Computed values

PbNi₇O₁₂ (R3̄) by r2SCAN meta-GGA → net magnetization 0.40 μ_B/atom
NaLiNb2O6 (R3), at 8 GPa by GW (G0W0 from PBE) → calculated minimum vertical band gap 4.773 eV
Ti₂PN (P4/mmm), at 6 GPa by DFT (PBE) → calculated bandgap 0.00 eV
AlYLa₂O₆ (C2/m) by SevenNet-0 (machine-learned potential) → K_0 145 GPa
MgZn3O4 (Amm2) by GW (G0W0 from PBEsol) → calculated bandgap 2.50 eV [measured: Mg0.25Zn0.75O (alloy, wurtzite, P63mc): band gap 3.8 eV (film, 300 K, optical absorption)]
VZr₄HfN₆ (Pm) by DFT (PBEsol) → ΔH_f -1.80 eV/atom
PbSnBa₂O₆ (P4/mmm) by SevenNet-0 (machine-learned potential) → K_0 115 GPa
Al₃Ga₂InN₆ (P3m1), -2.4% biaxial strain in the (11-20) plane, other dimensions held by MACE-MPA-0 (machine-learned potential) → strain energy 16.98 meV/atom, mean biaxial stress (tension positive) -9.973 GPa
ordered MgSn₀.₅Si₀.₅O₃ (R3) by SevenNet-0 (machine-learned potential) → elastic stiffness c44 62.40 GPa, VRH Poisson's ratio 0.286, speed of sound (longitudinal, polycrystalline) 7.509 km s⁻¹, aggregate shear-wave velocity V_S 4.111 km s⁻¹, Debye temperature from elastic constants 625.9 K
ZrCaO₃ (P3m1), +1% biaxial strain in the (0001) plane by DFT-LDA → average volume per atom 12.2 A^3/atom [measured: unstrained ZrCaO3 (Pm-3m): volume 12.99 Å³/atom (diffraction)]
Li6ZnO4 (P42/nmc), +1.5% biaxial strain in the (001) plane by mBJ → calculated bandgap 5.47 eV
Ni3Pd (Fm-3m) by DFT (PBE) → average volume per atom 12.2 A^3/atom